DFT results

According to HSE, CaCd<sub>2</sub>Zn<sub>2</sub>Se<sub>5</sub> (R3m) (remark: without LO-TO splitting) has a highest zone-center phonon frequency of 267 cm-1. At the SevenNet-0 (machine-learned potential) level, MnRh<sub>2</sub>Al<sub>3</sub> (P4/mmm) (remark: without LO-TO splitting) shows a highest zone-center phonon frequency of 363 cm-1. According to r²SCAN, NaLiO (F-43m) (remark: without LO-TO splitting) has a highest zone-center phonon frequency of 378 cm-1. According to GGA-PBEsol, CsTlCu<sub>2</sub>Br<sub>3</sub>Cl (P1) (remark: without LO-TO splitting) has a highest zone-center phonon frequency of 363 cm-1. According to r²SCAN, PbGe<sub>3</sub>Se<sub>2</sub>Te<sub>2</sub> (Cm) (remark: without LO-TO splitting) has a highest zone-center phonon frequency of 188 cm-1. According to MACE-MPA-0 (machine-learned potential), La2PdZnAs2O2 (P-4m2) (remark: without LO-TO splitting) has a highest zone-center phonon frequency of 398 cm-1. According to GGA-PBEsol, LaFe2Ge2 (I4/mmm) (remark: without LO-TO splitting) has a highest zone-center phonon frequency of 318 cm-1. According to LDA, Mg2ScPb (P4/mmm) (on the lattice of Mg2ScSn) (remark: without LO-TO splitting) has a highest zone-center phonon frequency of 284 cm-1. According to LDA, Sn2SiC (P3m1) (+1% uniaxial strain along [0001]) (remark: without LO-TO splitting) has a highest zone-center phonon frequency of 541 cm-1. According to GGA-PBEsol, Ag<sub>4</sub>Al<sub>3</sub> (Immm) (-1% biaxial strain parallel to (001)) (remark: without LO-TO splitting) has a highest zone-center phonon frequency of 284 cm-1. According to HSE06+D3, SeS (P1) (remark: without LO-TO splitting) has a highest zone-center phonon frequency of 477 cm-1. At the GAM level, ZrPt<sub>3</sub>B (Pm-3m) (remark: without LO-TO splitting) shows a highest zone-center phonon frequency of 536 cm-1. According to GGA-PBEsol, Sc<sub>3</sub>NiGa<sub>3</sub>Si<sub>2</sub> (P-62m) (remark: without LO-TO splitting) has a highest zone-center phonon frequency of 348 cm-1. According to GGA-PBEsol, In<sub>4</sub>GaN<sub>5</sub> (R3m) (remark: without LO-TO splitting) has a highest zone-center phonon frequency of 650 cm-1. At the GGA-PBEsol level, Hg4SSe3 (P3m1) (remark: without LO-TO splitting) shows a highest zone-center phonon frequency of 246 cm-1. At the HSE level, ThSi2-type YSi<sub>2</sub> (I4<sub>1</sub>/amd) (-1.5% biaxial strain parallel to (110)) (remark: without LO-TO splitting) shows a highest zone-center phonon frequency of 459 cm-1. At the r2SCAN+D3(BJ) level, TaWSe<sub>3</sub>S (Pm) (remark: without LO-TO splitting) shows a highest zone-center phonon frequency of 367 cm-1. Measurements on InTaO4 (P2/c) find a highest zone-centre phonon of 829 cm⁻¹ (powder, Raman scattering). According to r²SCAN, InTaO4 (Cmmm) (remark: without LO-TO splitting) has a highest zone-center phonon frequency of 813 cm-1. At the MACE-MPA-0 (machine-learned potential) level, Ga<sub>4</sub>SbAsBi<sub>2</sub> (I-4) (remark: without LO-TO splitting) shows a highest zone-center phonon frequency of 209 cm-1. According to r²SCAN, Hg<sub>2</sub>Zn<sub>3</sub>SSe<sub>4</sub> (R3m) (+3.6% biaxial strain parallel to (11-20)) (remark: without LO-TO splitting) has a highest zone-center phonon frequency of 286 cm-1. At the r²SCAN level, Ga2STe2 (Imm2) (at 6 GPa) (remark: without LO-TO splitting) shows a highest zone-center phonon frequency of 395 cm-1. At the HSE level, Zr<sub>2</sub>CO (R-3m) (remark: without LO-TO splitting) shows a highest zone-center phonon frequency of 655 cm-1. According to GGA-PBEsol, ZnHg4SSe4 (Imm2) (remark: without LO-TO splitting) has a highest zone-center phonon frequency of 250 cm-1. At the r²SCAN level, B<sub>4</sub>AlN<sub>2</sub>As<sub>3</sub> (R3m) (remark: without LO-TO splitting) shows a highest zone-center phonon frequency of 1062 cm-1.